DFT results

## ordered SnS₀.₅Se₀.₅ in Pmm2, no. 25, [010] axis strained uniaxially by -1.5%
PBEsol results
volume per atom: 25 Å3/atom

## CaPbTi₂O₅S in Amm2, no. 38, at a pressure of 10 GPa
PBE results
volume per atom: 14 Å3/atom

## Sr₅MoV₄O₁₅ in C2/m, no. 12
PBE+U results
volume per atom: 12 Å3/atom

## ordered In₀.₅Ga₀.₅N in P3m1, no. 156
PBE results
volume per atom: 14 Å3/atom

## Pb₃HgSnS₅ in I4mm, no. 107, at a pressure of 1 GPa
PBEsol results
volume per atom: 24 Å3/atom

## SnSi4C5 in I-4m2, at 10 GPa
GFN1-xTB (tight binding) results
volume per atom: 11 Å3/atom

## rock-salt tin monosulfide in Fm3̄m, no. 225
PBEsol results
volume per atom: 24 Å3/atom
experimental value: volume = 24.39 Å³/atom (diffraction)

## W3Ni2Al4 in C222, at 2.5 GPa
EAM (force field) results
volume per atom: 16 Å3/atom

## ordered AlP₀.₆As₀.₄ in R3m, no. 160
PBEsol results
volume per atom: 21 Å3/atom

## bcc indium
PBEsol results
volume per atom: 26 Å3/atom
experimental value: In (I4/mmm): volume = 26.14 Å³/atom (diffraction)

## platinum disulfide in Pa3̄, no. 205
PW91 results
volume per atom: 17 Å3/atom
experimental value: PtS2 (P-3m1): volume = 18.26 Å³/atom (diffraction)

## In3Ga2P2As3 in R3m
GFN1-xTB (tight binding) results
volume per atom: 25 Å3/atom

## ordered CuIn₀.₅Ga₀.₅O₂ in P3̄m1, no. 164
PBE results
volume per atom: 13 Å3/atom

## ordered CdS₀.₅Se₀.₅ in P4̄m2, no. 115
rev-vdW-DF2 results
volume per atom: 28 Å3/atom

## PtCrO₂ in C2/m, no. 12
SevenNet-l3i5 (machine-learned potential) results
remark: doubtful
volume per atom: 12 Å3/atom

## Sn₂PbSi in Pmm2, no. 25
PBEsol results
volume per atom: 32 Å3/atom